Calculated properties

compound; symmetry; case; method; remark; total magnetic moment per atom [μ_B/atom]; experimental value
BaVAs2O8; C2/m; -0.5% biaxial strain in the (001) plane; HSE06 hybrid DFT; -; 0.08; -
tetragonal BiTi2FeO6; I4mm, no. 107; -; GGA-PBEsol; -; 0.36; -
Fe2Rh5Pt; I4/mmm; -1.5% biaxial strain in the (001) plane; OFR2; -; 0.97; -
PuRu2Si2; Fmmm; +2.4% biaxial strain in the (001) plane; GGA-PBEsol; not the ground state; 0.00; -
monoclinic LiAu6Fe2; C2/m, no. 12; using the Fe2Au6Cu cell parameters; WC; -; 0.72; -
K2RuF6; P-3m1; -; optB88-vdW+SOC; -; 0.22; -
orthorhombic Ni7FeB4; Cmm2, no. 35; -; optB86b-vdW; -; 0.16; -
rhombohedral VZrHfSe6; R3, no. 146; using the HfZrTaSe6 cell parameters; rev-vdW-DF2; -; 0.13; -
monoclinic FePd; C2/m, no. 12; -; GGA-PBEsol; -; 1.59; Fe0.5Pd0.5 (alloy, Fm-3m): saturation moment per atom 1.586 μB
tetragonal Pt7Co; I4/mmm, no. 139; ε_biax = +0.8% in the (001) plane; r2SCAN meta-GGA; -; 0.48; -
rhombohedral NdNaO2; R-3m, no. 166; -; optPBE-vdW; -; 0.75; -
tetragonal RuCa2LiO6; I4/m, no. 87; uniaxially strained by +1.6% along [110], zero transverse strain; r2SCAN meta-GGA; -; 0.10; -